| formula | space group | system | theory | remark | result | experimental value |
|---|---|---|---|---|---|---|
| MgHgTe2 | I-42d | (110) surface | HSE06, as a correction to r2SCAN+rVV10 | - | HSE06 ionization potential 5.82 eV; depth of the HSE06 conduction band edge below the vacuum level at the most stable surface 4.19 eV | - |
| gallium chromium oxide (GaCrO₃) | C2/c | - | r2SCAN+U (on a learned potential's structures, which DFT didn't relax again where its forces were small, with any size correction from that potential's own relaxations) | here with no correction for the supercell's size | E_m (O vacancy, 3D) 1.68 eV | - |
| Ag₂GeTe₂S | Cmc2₁ | - | G0W0 with spin-orbit coupling | - | computed E_g 0.65 eV | - |
| strontium gallium phosphide (Sr₃GaP₃) | Cmce | - | DFT (r2SCAN) | - | volume per atom 26.8 Å³/atom | volume = 26.57 Å³/atom (200 K, diffraction) |